DFT results

Formula	Space group	System	Method	Result	measured
CdZnTe2	P-4m2	carriers: holes	a model fitted to full electron-phonon transport (PBEsol, on bands fitted to HSE06's, with spin-orbit coupling)	maximum p-type power factor (direction-averaged, from a model fitted to full matrix elements) 9.9 μW/(cm K²)	-
Pt2GaSbS2	P2_1	gap: G0W0, wavelength: 248, thickness: 500	r²SCAN with independent particles and G0W0's gap	spread in the absorption edge across light polarizations 0.12 eV; α(248 nm) 120.35 per μm; theoretical maximum solar cell efficiency for a film 500 nm thick 7.6 %; ion-clamped dielectric constant within the independent-particle approximation (IPA) 17.02	-
CdZnP4	Cc	-	r2SCAN meta-GGA	B0 64 GPa	-
SrCaCuSi	R3m	-	r²SCAN+rVV10	average volume per atom 28.9 Å3/atom	-
AgCu2TaTeSe3	Cm	-	r2SCAN meta-GGA	magnetization M 0.00 μB per atom	-
Rb2Pt2Ge	Immm	-	r2SCAN meta-GGA	density 8.03 g/cm^3; energy relative to competing phases 73 meV atom⁻¹; cohesive energy (E_coh) 3.64 eV per atom; density of states at the Fermi level 0.47 per eV per atom	-
TlCuHfS3	P21/m	temperature: 300	r2SCAN meta-GGA	κL along the highest-κ direction at room temperature (r2SCAN, BTE) 1.89 W m⁻¹ K⁻¹; isotope-pure κph at room temperature, averaged over directions (BTE, r2SCAN) 1.15 W m⁻¹ K⁻¹; four-phonon scattering fraction for heat-carrying modes at room temperature from the Boltzmann transport equation with r2SCAN 20.0 %; Λ at κ_cum/κL = 0.5 (r2SCAN phonon BTE, 300 K) 8.1 nm; lattice thermal conductivity along the a axis at room temperature from the Boltzmann transport equation with r2SCAN 0.65 W m⁻¹ K⁻¹; lattice contribution to the thermal conductivity along b at room temperature (Boltzmann transport, r2SCAN meta-GGA) 1.89 W m⁻¹ K⁻¹	-
Sb4O4BrF3	P-1	(210) slab	r²SCAN+rVV10	surface energy σ 0.22 J/m^2	-
ScWO4	C2/m	-	HSE06 hybrid DFT	theoretical direct band gap 2.08 eV	-
SrB3C3 clathrate	-	-	r2SCAN meta-GGA	enthalpy of formation 0.03 eV per atom	-
MgNiMnF6	Pmn2_1	-	r²SCAN+U	B0 106 GPa	-
HfNbONS2	R3m	-	r²SCAN+rVV10	magnetization M 0.00 μB per atom	-
AlBPN	R3m	(01-12) surface	r²SCAN+rVV10	surface energy σ 1.99 J/m^2	-
(PH4)Cl·3HF	R3	-	r²SCAN+rVV10	average volume per atom 12.3 Å3/atom	-
AlSb	P63mc	-	r2SCAN meta-GGA	shear modulus μ 32 GPa; Young modulus 81 GPa	AlSb (F-43m): shear modulus = 31.9 GPa; AlSb (zincblende, F-43m): Young's modulus = 79.4 GPa (isotropic polycrystal average)
BaGa4	I4/mmm	(100) slab	r²SCAN+rVV10	work function φ 3.58 eV	-
YbCo2Al9	P6/mmm	(10-11) surface, no spin	r2SCAN meta-GGA	surface energy σ 1.41 J/m^2	-
AlSbO4	Cmmm	temperature: 300	r2SCAN meta-GGA	κL along the highest-κ direction at room temperature (r2SCAN, BTE) 57.86 W m⁻¹ K⁻¹; isotope-pure κph at room temperature, averaged over directions (BTE, r2SCAN) 44.65 W m⁻¹ K⁻¹; four-phonon scattering fraction for heat-carrying modes at room temperature from the Boltzmann transport equation with r2SCAN 2.5 %; Λ at κ_cum/κL = 0.5 (r2SCAN phonon BTE, 300 K) 72.4 nm; lattice thermal conductivity along the a axis at room temperature from the Boltzmann transport equation with r2SCAN 28.42 W m⁻¹ K⁻¹; lattice contribution to the thermal conductivity along b at room temperature (Boltzmann transport, r2SCAN meta-GGA) 46.25 W m⁻¹ K⁻¹	-
Cu6Sn4Si6P12S	I-43m	(110) slab	r2SCAN meta-GGA	surface energy σ 0.87 J/m^2	-
KZr2Ni2Bi2Sb	P3m1	-	r2SCAN meta-GGA	enthalpy of formation -0.59 eV per atom	-
Ca4MgNi3H12	Im-3m	-	r2SCAN meta-GGA	shear modulus μ 50 GPa; Young modulus 125 GPa	-
NaCaIn4N4	P2/m	-	r²SCAN+rVV10, from the Fermi surface	average Drude plasma frequency 0.88 eV	-
Li2Y2MgHfZr3N8	P3m1	-	DFT (PBEsol)	magnetization M 0.00 μB per atom	-
La2(SO4)(SeO3)2	C2/c	temperature: 300	Boltzmann equation in PET-MAD, on a structure that the potential relaxed and DFT didn't	coherence fraction κC/κL at room temperature (MLIP, BTE) 42.52 %; relative contribution of four-phonon processes to the scattering of heat-carrying modes at room temperature, from the Boltzmann transport equation with a machine-learned potential 27.1 %; MFP below which phonons contribute 50% of κ_lat at room temperature (ML potential, BTE) 4.8 nm; lattice contribution to the a-axis thermal conductivity at room temperature (MLFF + BTE) 0.93 W m⁻¹ K⁻¹; MLIP-based phonon thermal conductivity in the b direction at room temperature from Boltzmann transport theory 1.01 W m⁻¹ K⁻¹; c-axis κ_lat at room temperature from Boltzmann transport with a machine-learned force field 0.84 W m⁻¹ K⁻¹	-
Mn17Fe13O40	P-1	-	r²SCAN+U	B0 168 GPa	-
NaAgTa2N4	P-3m1	-	HSE06 hybrid DFT	ε_inf 8.13; wavenumber of the lowest optical phonon at the Γ point 25 cm-1; top of the phonon spectrum at Γ with the LO–TO correction applied 746 cm-1	-
Fe2Co3Al	P-3m1	transition: Curie	r²SCAN linear response	mean-field TC from linear-response exchange parameters 2539 K; linear-response Curie–Weiss temperature ΘCW 2174 K; width of the magnon spectrum calculated by linear response 1324 meV; spin-wave stiffness D from linear response 718 meV Å²	-
ScTh4O4S5	I4/mmm	-	r²SCAN+rVV10	magnetization M 0.00 μB per atom	-
ScHfCu4	P4/mmm	(112) slab	DFT (PBEsol)	surface energy σ 1.88 J/m^2	-
AgCuSb2S4	P2_1/m	-	HSE06 hybrid DFT	theoretical E_gap 1.59 eV	-
Zr3AlC3	P6_3/mmc	-	r2SCAN meta-GGA	B0 192 GPa	-
LiBa2Mg2Ga5N8	P2/m	-	HSE06 hybrid DFT	theoretical E_gap 2.64 eV	-